Simulation summary

Formula  Space group  Case  Method  Remark  Result  experiment
δ′-niobium nitride  -  -  r²SCAN  -  bulk resistivity at room temperature 18.1 μΩ cm  NbN (fcc, Fm-3m): resistivity = 78 μΩ cm
cubic In1 Li1 Si1  F-43m  -  GGA-PBEsol  -  polycrystalline shear modulus in the Voigt-Reuss-Hill approximation 43.72 GPa; E_VRH 103.7 GPa; C11 104.7 GPa; C12 30.23 GPa; C44 48.68 GPa; Poisson's ratio (Voigt–Reuss–Hill average) 0.186  -
rutile magnesium fluoride  -  at 6 GPa  GGA-PBEsol  -  cell parameter a 4.546 Å; c lattice constant 3.017 Å; density 3.319 g cm⁻³; nearest-neighbor distance averaged over all atoms 1.945 Å; shortest center-to-vertex distance in the Mg coordination polyhedron 1.945 Å; maximum first-shell bond length around magnesium 1.972 Å  MgF2 (P42/mnm) at ambient pressure: density = 3.148 g/cm³ (theoretical density); MgF2 (tetragonal, P42/mnm) at ambient pressure: a = 4.621 Å
orthorhombic As1 Ga1 In1 N1  Pmm2  -  MACE-MPA-0 (machine-learned potential)  doubtful: it relaxed to a cell whose proportions differ from the given one's by over 8%  polycrystalline shear modulus in the Voigt-Reuss-Hill approximation 21.67 GPa; E_VRH 59.31 GPa; Poisson's ratio (Voigt–Reuss–Hill average) 0.369; Vickers hardness predicted by an empirical model 3.272 GPa; longitudinal wave velocity of the polycrystalline aggregate 4.175 km/s; aggregate shear-wave velocity VS 1.904 km/s  -
rock-salt lanthanum monotelluride  Fm-3m  -1.5% biaxial strain in the (111) plane  r²SCAN  -  bulk resistivity at room temperature 27.5 μΩ cm  unstrained LaTe (NaCl type, Fm-3m): resistivity = 50 μΩ cm
B2 CaCd  -  -  r²SCAN  -  bulk resistivity at room temperature 10.8 μΩ cm  -
NaZnAs  P4/nmm  -1.5% biaxial strain in the (001) plane  PET-MAD-S 1.6+D3(BJ) (machine-learned potential)  -  directionally averaged lattice thermal conductivity κL at room temperature 3.513 W/m-K; κ_lat ⊥ c at room temperature 4.210 W/m-K; lattice contribution to the c-axis thermal conductivity at room temperature 2.120 W/m-K; directionally averaged lattice thermal conductivity at room temperature without isotope scattering 3.542 W/m-K  -
CsCl-type PdCu  -  -  r²SCAN  -  mean magnitude of the group velocity on the Fermi surface 4.240 10⁵ m/s; polycrystalline shear modulus in the Voigt-Reuss-Hill approximation 50.18 GPa; E_VRH 137.3 GPa; C11 195.9 GPa; C12 161.6 GPa; C44 99.14 GPa  -
delafossite CuInO2  R-3m  -  r²SCAN  -  V/N 13.8 A^3/atom  volume = 13.60 Å³/atom (diffraction)
AlBN2  P-4m2  -  r²SCAN  -  calculated direct band gap 3.625 eV  -
hexagonal zinc sulfide  -  -0.75% biaxial strain in the (0001) plane  PET-OMAD-S (machine-learned potential)  -  directionally averaged lattice thermal conductivity κL at room temperature 41.76 W/m-K; κ_lat ⊥ c at room temperature 41.62 W/m-K; lattice contribution to the c-axis thermal conductivity at room temperature 42.05 W/m-K; directionally averaged lattice thermal conductivity at room temperature without isotope scattering 47.65 W/m-K  ZnS (cubic, F-43m): thermal conductivity = 27 W/(m K) (single crystal, undoped); unstrained ZnS (sphalerite, F-43m): thermal conductivity = 26.6 W/(m K); unstrained ZnS (wurtzite, P63mc): thermal conductivity = 27 W/(m K) (in the basal plane)
tetragonal Mo1 Ru3  P4/mmm  on the lattice of W3Mo  CHGNet 0.3.0 (machine-learned potential)  -  bulk modulus 186 GPa  -